TiMn2 in P63/mmc
functional: DFT-PBE
cell length a: 4.738 angstrom
unit-cell edge length c: 7.815 angstrom
crystallographic density D$_{x}$: 6.897 g/cm3
⟨d$_{NN}$⟩: 2.474 angstrom
expt.: a = 4.826, c = 7.924 Å (MgZn2 type (C14))

In$_{2}$GaAl$_{3}$N$_{6}$ in #8, -0.8% [010] uniaxial strain
functional: DFT-PBEsol
cell length a: 11.94 angstrom
b-axis lattice constant: 3.223 angstrom
unit-cell edge length c: 7.818 angstrom
crystallographic density D$_{x}$: 5.301 g/cm3
⟨d$_{NN}$⟩: 1.938 angstrom
min. In–1NN distance: 2.084 angstrom

ordered Sc$_{0.75}$Al$_{0.25}$N in #123, +1.2% [110] uniaxial strain
functional: DFT-PBEsol
cell length a: 3.127 angstrom
unit-cell edge length c: 8.694 angstrom
crystallographic density D$_{x}$: 4.258 g/cm3
⟨d$_{NN}$⟩: 2.113 angstrom
min. Sc–1NN distance: 2.102 angstrom
maximum first-shell bond length around scandium: 2.278 angstrom

DyCo4Al8 in I4/mmm, tetragonal
functional: DFT-PBE
cell length a: 8.530 angstrom
unit-cell edge length c: 5.102 angstrom

double perovskite Ba2FeMoO6 in Fm-3m, +1.5% uniaxial strain along [111]
functional: DFT-PBEsol
cell length a: 8.065 angstrom
crystallographic density D$_{x}$: 6.617 g/cm3
⟨d$_{NN}$⟩: 2.139 angstrom
min. Ba–1NN distance: 2.835 angstrom
maximum first-shell bond length around barium: 2.872 angstrom
mean transverse strain ε$_{trans}$: -0.355 %
expt.: unstrained Ba2FeMoO6 (cubic double perovskite, Fm-3m): a = 8.07 Å

Hf3ZrO8 in Amm2, -2% uniaxial strain along [001]
functional: DFT (r2SCAN)
cell length a: 3.580 angstrom
b-axis lattice constant: 7.157 angstrom
unit-cell edge length c: 10.17 angstrom
crystallographic density D$_{x}$: 9.623 g/cm3
⟨d$_{NN}$⟩: 2.064 angstrom
min. Zr–1NN distance: 2.077 angstrom

GdCoAgB$_{2}$ in #119, P = 4 GPa
functional: DFT-PBEsol
cell length a: 3.680 angstrom
unit-cell edge length c: 9.034 angstrom
crystallographic density D$_{x}$: 9.382 g/cm3
⟨d$_{NN}$⟩: 2.172 angstrom
min. Ag–1NN distance: 2.301 angstrom
maximum first-shell bond length around silver: 2.301 angstrom

HfSnSe$_{4}$ in #166, P = 6 GPa
functional: DFT (r2SCAN)
cell length a: 4.989 angstrom
unit-cell edge length c: 17.91 angstrom
crystallographic density D$_{x}$: 7.911 g/cm3
⟨d$_{NN}$⟩: 2.705 angstrom
average distance from the Sn site to its 8 nearest neighbors: 2.890 angstrom

ordered In$_{0.75}$Al$_{0.25}$As in #8, -1% (001) biaxial strain
functional: DFT-PBEsol
cell length a: 13.86 angstrom
b-axis lattice constant: 4.186 angstrom
unit-cell edge length c: 7.369 angstrom
crystallographic density D$_{x}$: 5.285 g/cm3
⟨d$_{NN}$⟩: 2.533 angstrom
min. In–1NN distance: 2.597 angstrom

ordered W$_{0.25}$Mo$_{0.75}$N in #186, P = 2.5 GPa
functional: DFT (r2SCAN)
cell length a: 5.712 angstrom
unit-cell edge length c: 5.658 angstrom
crystallographic density D$_{x}$: 10.96 g/cm3
⟨d$_{NN}$⟩: 2.138 angstrom
min. Mo–1NN distance: 2.164 angstrom
maximum first-shell bond length around molybdenum: 2.209 angstrom

Ga6P5As in P3m1
functional: DFT-PBEsol
cell length a: 3.872 angstrom
unit-cell edge length c: 18.95 angstrom
crystallographic density D$_{x}$: 4.373 g/cm3
⟨d$_{NN}$⟩: 2.359 angstrom

FePO4 in Cmcm, no spin
functional: DFT (r2SCAN)
cell length a: 5.081 angstrom
b-axis lattice constant: 7.647 angstrom
unit-cell edge length c: 5.945 angstrom
crystallographic density D$_{x}$: 4.337 g/cm3
⟨d$_{NN}$⟩: 1.591 angstrom
expt.: FePO4 (Cmcm): a = 5.231, b = 7.774, c = 6.333 Å (neutron powder diffraction, on the paper's own axes); FePO4 (ε, Cmcm): density = 3.86 g/cm³ (average of three determinations, metastable high-pressure phase, crystal structure)

VOBr (vanadium(III) oxybromide), 2D sheet
functional: DFT (r2SCAN)
cell length a: 3.427 angstrom
b-axis lattice constant: 3.774 angstrom
⟨d$_{NN}$⟩: 2.155 angstrom
thickness between the outermost atoms: 5.500 angstrom
min. V–1NN distance: 1.971 angstrom
maximum first-shell bond length around vanadium: 2.108 angstrom

ordered Sn$_{0.5}$Si$_{0.5}$O$_{2}$ in #31
functional: DFT-PBEsol
cell length a: 2.961 angstrom
b-axis lattice constant: 9.100 angstrom
unit-cell edge length c: 4.427 angstrom
crystallographic density D$_{x}$: 5.868 g/cm3
⟨d$_{NN}$⟩: 1.860 angstrom

cubic cesium lead bromide in #221
functional: DFT-PBEsol
cell length a: 5.868 angstrom
crystallographic density D$_{x}$: 4.765 g/cm3
⟨d$_{NN}$⟩: 3.177 angstrom
expt.: a = 5.874 Å (cubic perovskite); CsPbBr3 (orthorhombic, Pnma): density = 4.86 g/cm³

Hf$_{4}$ZrC$_{4}$O in #160
functional: DFT-PBE
cell length a: 3.292 angstrom
unit-cell edge length c: 40.15 angstrom
crystallographic density D$_{x}$: 11.49 g/cm3
⟨d$_{NN}$⟩: 2.283 angstrom
min. Hf–1NN distance: 2.230 angstrom
maximum first-shell bond length around hafnium: 2.386 angstrom

Y$_{2}$ScInN$_{4}$ in #160
functional: DFT-PBE
cell length a: 3.387 angstrom
unit-cell edge length c: 32.60 angstrom
crystallographic density D$_{x}$: 6.054 g/cm3
⟨d$_{NN}$⟩: 2.359 angstrom
min. In–1NN distance: 2.366 angstrom
maximum first-shell bond length around indium: 2.397 angstrom

GeAs2S2Te2 in R3m, at 1.5 GPa
functional: rVV10
cell length a: 3.932 angstrom
unit-cell edge length c: 37.95 angstrom
crystallographic density D$_{x}$: 5.312 g/cm3
⟨d$_{NN}$⟩: 2.722 angstrom
average As-site bond length (first coordination sphere): 2.759 angstrom

WMo2S6 in P3m1, +2% uniaxial strain along [11-20]
functional: PBE+D3(BJ)
cell length a: 3.158 angstrom
unit-cell edge length c: 17.94 angstrom
crystallographic density D$_{x}$: 6.015 g/cm3
⟨d$_{NN}$⟩: 2.396 angstrom
min. W–1NN distance: 2.401 angstrom
maximum first-shell bond length around tungsten: 2.418 angstrom

ordered AlAs$_{0.5}$Sb$_{0.5}$ in #8, -1.6% (100) biaxial strain
functional: DFT-PBEsol
cell length a: 21.91 angstrom
b-axis lattice constant: 4.125 angstrom
unit-cell edge length c: 7.137 angstrom
crystallographic density D$_{x}$: 4.093 g/cm3
⟨d$_{NN}$⟩: 2.512 angstrom
min. Sb–1NN distance: 2.583 angstrom

ordered Cd$_{0.5}$Zn$_{0.5}$Te in #160
functional: DFT-PBEsol
cell length a: 4.435 angstrom
unit-cell edge length c: 21.88 angstrom
crystallographic density D$_{x}$: 5.787 g/cm3
⟨d$_{NN}$⟩: 2.678 angstrom

CaPt$_{2}$Al$_{9}$ in #191, +2% (0001) biaxial strain
functional: DFT-PBE
cell length a: 8.376 angstrom
unit-cell edge length c: 3.820 angstrom
crystallographic density D$_{x}$: 4.816 g/cm3
⟨d$_{NN}$⟩: 2.657 angstrom
min. Ca–1NN distance: 3.471 angstrom
maximum first-shell bond length around calcium: 3.471 angstrom

Ti$_{2}$Ta$_{2}$Co$_{2}$C in #119
functional: DFT-PBE
cell length a: 8.138 angstrom
unit-cell edge length c: 11.44 angstrom

AuScH2F2 in R3m, No. 160, at 4.5 GPa
functional: PBE+D3(BJ)
cell length a: 3.244 angstrom
unit-cell edge length c: 24.10 angstrom
crystallographic density D$_{x}$: 6.394 g/cm3
⟨d$_{NN}$⟩: 1.909 angstrom
min. F–1NN distance: 1.832 angstrom
maximum first-shell bond length around fluorine: 2.333 angstrom